Computed values

Ta4Mo3Pt (space group Pmmm); r²SCAN+D3(BJ)-ATM; density of states within about 0.4 eV of the Fermi level: 0.577 states/eV per atom
Nb2PtAl3 (space group P6_3/mmc); r²SCAN+rVV10; density of states within about 0.4 eV of the Fermi level: 0.389 states/eV per atom
Co2B (space group I4/mcm); WC; density of states within about 0.4 eV of the Fermi level: 1.044 states/eV per atom; spin polarisation near the Fermi level: -49.44 %; largest spin moment on one atom: 1.011 μB; vs expt.: ordered moment = 0.76 μB (tetragonal I4/mcm, for Co, magnetization)
SrCaLa4C2Sn2 (space group I4/mmm); HISS; density of states within about 0.4 eV of the Fermi level: 0.147 states/eV per atom; highest zone-centre vibration of the computed cell: 443.5 cm⁻¹